DFT results

MgFeSn (P4/nmm) (spins 90° spiral) was studied in GGA-PBEsol, where its maximum spin magnetic moment on a single atom equals 1.987 μ_B, its energy relative to the FM-initialized state equals 43.15 meV per Fe atom and its density of states within about 0.4 eV of the Fermi energy equals 0.800 states/eV per atom.
Ca₂RuAg₃O₆ (C2/m, #12) was studied in HSE, where its maximum spin magnetic moment on a single atom equals 2.204 μ_B.
Within TPSS, CoSnO3 (R-3) (-3% uniaxial strain along [0001]) is found to have a maximum spin magnetic moment on a single atom of 2.620 μ_B.
Within DFT-LDA, TiNiO₃ (R3c, #161) (remark: not the ground state; doubtful: the run may have ended in a false, metastable or unconverged electronic or spin state) is found to have a maximum spin magnetic moment on a single atom of 0.000 μ_B. Measurements on TiNiO3 (trigonal, R-3) find an ordered moment of 2.2 μB (for Ni, 4.2 K).
spinel CuCr₂Te₄ (ferromagnetic alignment) was studied in DFT-LDA, where its maximum spin magnetic moment on a single atom equals 2.669 μ_B. When CuCr2Te4 (spinel, Fd-3m) is measured, the ordered moment is 1.982 μB (for Cr, 298 K, B site).
Within r²SCAN+D3(BJ), C₁₂H₁₁Cl₃CoN₆ (P1̄, #2) is found to have a maximum spin magnetic moment on a single atom of 2.472 μ_B.
Within rev-vdW-DF2, VPtS4 (Cm) (spins parallel) is found to have a maximum spin magnetic moment on a single atom of 0.983 μ_B.
Within GGA-PBEsol, RbCrSe₂ (R3̄m, #166) (at the lattice parameters of CsCrSe₂) is found to have a maximum spin magnetic moment on a single atom of 3.026 μ_B, an E_MAE (easy axis > 0) of 0.010 meV/atom, a uniaxial magnetocrystalline anisotropy constant Ku (positive for easy axis) of 0.065 MJ/m³ and a M_orb for the most magnetic atomic species of 0.001 μ_B.
Within HISS, MnCl₂ (manganous chloride) (Cmc2₁, #36) is found to have a maximum spin magnetic moment on a single atom of 4.654 μ_B.
Mn₅Fe₃ (Cmmm, #65) was studied in GGA-PBEsol, where its maximum spin magnetic moment on a single atom equals 0.000 μ_B.
Within optB88-vdW+U, NdOI (P4/nmm, #129) is found to have a maximum spin magnetic moment on a single atom of 2.927 μ_B.
Within LDA+U, La2NiPtO6 (C2/m) (spins up-up-down) is found to have a maximum spin magnetic moment on a single atom of 1.658 μ_B and a total energy relative to the ferromagnetically initialised calculation of -5.968 meV per Ni atom.
Within GGA-PBEsol, FePd₂Cu (I4/mmm, #139) (spiral order, spins rotating in 90° steps) is found to have a maximum spin magnetic moment on a single atom of 3.152 μ_B, an energy relative to the FM-initialized state of 89.29 meV per Fe atom and a density of states within about 0.4 eV of the Fermi energy of 0.720 states/eV per atom.
Within GGA-PBEsol, CsReF₆ (R3̄, #148) is found to have a maximum spin magnetic moment on a single atom of 1.523 μ_B.
double perovskite Sr₂CrSbO₆ (C2/m, #12) (ferromagnetic alignment) was studied in GGA-PBEsol, where its maximum spin magnetic moment on a single atom equals 2.712 μ_B. In experiments on Sr2CrSbO6 (P-1), the ordered moment is 2.368 μB (for Cr, 2 K, neutron powder diffraction).
Within DFT-LDA, C₁₂H₁₂F₄CuN₂ (P1̄, #2) (remark: doubtful: the run may have ended in a false, metastable or unconverged electronic or spin state) is found to have a maximum spin magnetic moment on a single atom of 0.000 μ_B.
Within GGA-PBEsol, α-MnMoO4-type chromium(III) vanadate is found to have a maximum spin magnetic moment on a single atom of 2.602 μ_B. Experiment gives CrVO4 (Cmcm) an ordered moment of 2.1 μB (for Cr, 4.2 K).
PdFe₂Te₄ (C2/m, #12) (ferromagnetic alignment) was studied in LDA (VWN), where its maximum spin magnetic moment on a single atom equals 0.951 μ_B.
Within LDA+U, Ba2CoZnO2S2 (P3m1) is found to have a maximum spin magnetic moment on a single atom of 2.606 μ_B.
Within LC-ωPBE, PrSeCl (P4/nmm, #129) (at the lattice parameters of PrTeCl) is found to have a maximum spin magnetic moment on a single atom of 1.893 μ_B.
Within GGA-PBEsol, NpPd2Si2 (I4/mmm) (+3.6% biaxial strain in the (110) plane) (remark: not the ground state; doubtful: the result may have an error that comes from the set-up or the analysis) is found to have a maximum spin magnetic moment on a single atom of 3.438 μ_B.
Within GGA-PBEsol, BaLaFe₄O₇ (I4̄, #82) is found to have a maximum spin magnetic moment on a single atom of 3.596 μ_B.
Within DFT-LDA, La₆IrO₁₂ (R3̄, #148) is found to have a maximum spin magnetic moment on a single atom of 1.117 μ_B.
CrTaN₂ (Cm, #8) was studied in HSE, where its maximum spin magnetic moment on a single atom equals 2.701 μ_B.